Simulation summary

Calculations on Th2Al3La2Si3O5 (R-3m) with DFT (r2SCAN) yield a volume per atom of 18 A^3/atom.
With DFT (r2SCAN), we obtain for Ho3MnNi4Sb4 (P-43m) a bulk modulus K of 101 GPa.
Calculations on Sc2CO (R-3m) with r2SCAN, with independent particles yield an extinction coefficient k of the film at 248 nm of 1.33 and a film n at 248 nm of 2.69.
With DFT (r2SCAN), we obtain for Cs5TlSc2B4O12 (P-3m1) a ρ of 5.19 g cm⁻³, an E_hull (compound itself excluded from the hull) of 87 meV atom⁻¹ and an E_coh of 5.50 eV/atom.
Calculations on Eu2BN2Br (R-3m) with DFT (r2SCAN) yield a rigidity modulus of 18 GPa and a Young's modulus E of 48 GPa.
With DFT (r2SCAN), we obtain for LaHS (P-6m2) a bulk modulus K of 82 GPa.
Calculations on tetragonal WSi2 with G₀W₀@r2SCAN yield an inelastic lifetime τ of 2 eV electrons in the G0W0 approximation of 26.1 fs, an inelastic mean free path of electrons at 2 eV from one-shot GW of 19.0 nm, an inelastic mean free path of electrons at 5 eV from one-shot GW of 4.1 nm, a G0W0 hole lifetime at 2 eV of 23.8 fs and a G0W0 hole inelastic mean free path at 2 eV of 11.7 nm.
Calculations on Nd2BiO2 (I4/mmm) with r2SCAN+rVV10, from the Fermi surface yield a ⟨ħω_p⟩ of 4.41 eV.
With r2SCAN with the gap of HSE06, with independent particles, we obtain for Mg2SrN2 (P63/mmc) an extinction coefficient k of the film at 193 nm of 1.36 and a film n at 193 nm of 2.22.
Calculations on AlMnCo2 (Fm-3m) with DFT (r2SCAN) yield a ΔEf of -0.4 eV/atom. In the lab, AlMnCo2 (alloy, Pm-3m) shows a formation enthalpy of -110.4 kJ/mol, or -0.2861 eV/atom (298 K, high-temperature direct synthesis calorimetry).
Calculations on Sc2C3N6 (R-3c) with hybrid DFT (HSE06) yield a magnetic moment of 0.0 Bohr magnetons per atom.
With DFT (r2SCAN), we obtain for HgAs2 (P41212) a bulk modulus K of 48 GPa.
Calculations on the (010) surface of LiZnTiVN4 (Pc) with DFT (r2SCAN) yield an ionization energy of 4.4 eV.
With Boltzmann equation in PET-MAD, on a structure that the potential relaxed and DFT didn't, we obtain for WNa4O5 (P41) (temperature: 300) a wave-like tunneling fraction of κL at room temperature from the Boltzmann transport equation with a machine learning potential of 23.69 %, a MLIP-BTE ratio of four-phonon to total scattering for heat-conducting modes at room temperature of 6.4 %, a mean free path above which phonons carry half of the heat at room temperature (Boltzmann transport, machine-learned potential) of 48.9 nm, a lattice thermal conductivity along the a axis at room temperature from the Boltzmann transport equation with a machine learning interatomic potential of 2.08 W/(m·K), a lattice thermal conductivity along the b axis at room temperature from the Boltzmann transport equation with a machine-learning potential of 2.08 W/(m·K) and a c-axis lattice thermal conductivity at room temperature from the Boltzmann transport equation with a machine-learned potential of 2.75 W/(m·K).
With r2SCAN+rVV10, we obtain for SnGeTe2 (Pm) a ΔEf of -0.1 eV/atom.
With phonons alone in r2SCAN, at 300 K, we obtain for La2SrSi2S2 (R-3m) (spin-orbit: if heavy) a resistivity due to phonon scattering at room temperature, calculated with the r2SCAN functional and any correction for spin-orbit interaction of 38.19 micro-ohm cm and a conduction-electron mean free path at room temperature calculated with r2SCAN plus any correction for spin-orbit interaction of 7.8 nm.
With strained cells' levels (r2SCAN, without spin-orbit coupling), we obtain for AuSbTe (C2/c) (temperature: 300, bands: hse06, carriers: holes, doping: 19) a hole deformation potential of 2.8 eV.
Calculations on In3SeS3 (R3m) with r2SCAN+rVV10 yield a ρ of 5.37 g cm⁻³, an E_hull (compound itself excluded from the hull) of 50 meV atom⁻¹, an E_coh of 3.53 eV/atom and a N(EF) of 0.14 per eV per atom.
With r2SCANh, we obtain for AuRb (Fm-3m) a ΔEf of -0.2 eV/atom.
With DFT (r2SCAN), we obtain for the (210) surface of MoTa (Pm-3m) a work function φ of 4.1 eV.
With DFT (r2SCAN), we obtain for Cu2YCa2Si2S (P21/m) a ΔEf of -1.0 eV/atom.
Calculations on Al4InAs5 (I-4) (temperature: 300) with r2SCAN+rVV10 yield a lattice thermal conductivity κL in the c direction at room temperature from the phonon BTE with the r2SCAN functional of 25.07 W/(m·K).
Calculations on Zr3V2Sn3 (P63/mcm) with DFT (r2SCAN) yield a rigidity modulus of 60 GPa and a Young's modulus E of 152 GPa.
Calculations on Ge3SiS8 (C2) (carriers: holes) with HSE06 with spin-orbit coupling where it matters, at 300 K yield a hole density-of-states effective mass (HSE06) of 1.73 mₑ.